Calculated properties

AlB2-type TaB2 in P6/mmm
functional: DFT-PBEsol
near-Fermi-level density of states (DOS, window half-width ≈ 0.4 eV): 0.332 states/eV per atom
Drude plasma energy ħω_p averaged over directions: 9.227 eV
Drude plasma frequency for light polarized in the basal plane: 9.113 eV
unscreened plasma frequency along c: 9.451 eV
direction-averaged ρλ: 5.697 10⁻¹⁶ Ω m²
bulk resistivity × MFP, basal plane: 5.770 10⁻¹⁶ Ω m²

AuCu I, +1% uniaxial strain along [100]
functional: LDA+SOC
computed bandgap: 0.00 eV

tungsten diselenide in R3m, on the lattice of WS2
functional: B1WC
computed bandgap: 1.34 eV
observed: WSe2 (phase not stated): band gap = 1.2 eV (indirect, bulk, p-type)

K6B2AsP3 in P1
functional: BEEF-vdW
m_h* (harmonic average over directions): 1.205 m_0
energy of mixing ΔE_mix (reference states: K3BP2 and K3BAs2, both in space group C2/c): 0.543 meV/atom

Ga5Sb3Te3 in Pmm2
functional: LAK
remark: doubtful: it includes the strain energy of another functional's geometry
E_f: -0.33 eV/atom

BaAl2SnO6 in P-3m1
functional: r²SCAN+D3(BJ)
ρ_calc: 5.333 g/cm³
mean NN distance: 1.933 angstrom
lattice constant a: 3.530 angstrom
c lattice constant: 11.71 angstrom
avg. NN distance at the Ba site (6 neighbors): 2.587 angstrom

B2NP in P-4m2
functional: PET-OMat-S (machine-learned potential)
Hill shear modulus: 194.4 GPa
isotropic Young's modulus in the Voigt–Reuss–Hill (VRH) scheme: 450.7 GPa
elastic stiffness constant C11: 473.9 GPa
elastic stiffness constant C12: 50.40 GPa
elastic stiffness constant C13: 113.9 GPa
elastic stiffness constant C33: 483.0 GPa

InGa4P5 in R3m, +2% uniaxial strain along [0001], other dimensions held
functional: HISS
computed bandgap: 2.24 eV

HP1-SiS2 in P21/c, at 4 GPa
functional: PET-OMAD-S+D3(BJ) (machine-learned potential)
remark: without LO-TO splitting
ω_max(Γ): 605 cm^-1
observed: SiS2 (bulk chain structure of edge-sharing tetrahedra, Ibam) at ambient pressure: highest zone-centre phonon = 630 cm⁻¹ (Raman)

InPbTe in C2/m
functional: optPBE-vdW
volume: 40.2 Å³ per atom

Ca4AsTe2Cl in I4/mmm
functional: DFT-PBEsol
computed direct gap E_g,dir: 1.363 eV

Ge2ZrTiO8 in Cmm2
functional: hybrid DFT (HSE06)
computed direct gap E_g,dir: 3.621 eV

Na2CdSnO4 in I-4
functional: hybrid DFT (HSE06)
computed direct gap E_g,dir: 3.135 eV

CaCuGa2Ge in I4mm
functional: DFT (r2SCAN)
ρ_ph(300 K) in the ab plane: 8.498 μΩ cm
ρ_c (phonon-limited, 300 K): 39.55 μΩ cm
EPC constant λ: 0.288
300 K electron mean free path: 16.71 nm

GaPOSe3 in P1
functional: DFT (r2SCAN)
volume: 24.3 Å³ per atom

Ba3SiS4O in R3m
functional: MACE-MPA-0 (machine-learned potential)
remark: without LO-TO splitting
ω_max(Γ): 854 cm^-1

Co2RhNi3Mg6 in Immm, +2% biaxial strain in the (001) plane, other dimensions held
functional: DFT-PBEsol
near-Fermi-level density of states (DOS, window half-width ≈ 0.4 eV): 0.991 states/eV per atom
strain energy E_s: 8.325 meV/atom
average in-plane stress (tensile positive): 4.607 GPa

BeCu2SnSe3S in P1
functional: DFT-PBEsol
volume: 20.3 Å³ per atom

LuYO4 in Cm
functional: DFT-PBEsol
E_f: -3.03 eV/atom

RuCuBi2O6 in R3, at 4 GPa
functional: DFT-PBEsol
remark: not the ground state
softest optical mode frequency at q = 0 (negative if unstable): 91.13 cm^-1

Sr2ZrPdO6 in Fm-3m
functional: DFT (r2SCAN)
highest Gamma-point phonon wavenumber of the calculated cell: 824.6 cm^-1

PtAl4Si in P4/mmm
functional: DFT-PBEsol
electron-phonon resistivity at 300 K: 18.9 μΩ cm

Zn2CdHgS3Se in Pm, -2.4% biaxial strain in the (001) plane
functional: hybrid DFT (HSE06)
computed bandgap: 1.52 eV

ordered PbS0.25Se0.75 in P4/mmm
functional: GLLB-SC
computed bandgap: 0.95 eV